DFT results

## Au2Ge3K6Si5 in Pm, #6
WC results
remark: doubtful: it includes the strain energy of another functional's geometry
excess enthalpy over a mechanical mixture of Pmmn K3AuGe4 and Pmmn K3AuSi4: 5.983 meV/atom

## AsCaMg2N in C2/m, #12
PBE results
me*: 0.17 mₑ

## h-Al2Ti
PET-OMat-S (machine-learned potential) results
volume: 15.9 A^3/atom
measured: volume 16.09 Å³/atom (diffraction)

## In3AlGa2N6 in P31m, (10-10) surface, 5.1 Å film
PBE results
electron affinity: 4.62 eV

## BiSb5Te9 in Cm, #8
MACE-MPA-0+D3(BJ) (machine-learned potential) results
volume: 32.0 A^3/atom

## Al4CuPt in P4/mmm, #123, Co_Cu center, 1 in 4
PBE results
remark: doubtful: it includes the strain energy of another functional's geometry
substitution energy E_sub: -0.44 eV

## IK2MnP in Ima2, #46
PBE results
remark: not the ground state
a: 6.696 Å
b-axis lattice constant: 7.611 Å
lattice parameter c: 13.53 Å

## NbSe2, As_Se center in a sheet, 12.5% As
PBEsol results
thickness t measured between outermost atomic centres: 3.380 Å
avg. dopant–NN distance (3 neighbors): 2.541 Å
ΔA_atom/A_atom: -0.140 %

## S3SeW2 in P3m1, #156, O_i^{×} center, 24-atom cell, from the pure elements
PBE+D3(BJ) results
formation enthalpy: 0.75 eV

## InSbSeTe2 in R3m, #160, ultrathin sheet, 1 layer
r2SCAN+rVV10 results
calculated E_gap: 0.38 eV

## CNZr2 in R-3m, #166, B_C center, 14.3% B
PBE results
near-Fermi-level density of states (DOS, window half-width ≈ 0.4 eV): 0.258 states/eV per atom

## Ge3N8Si3 in Cc, #9
PBE results
compression modulus: 188 GPa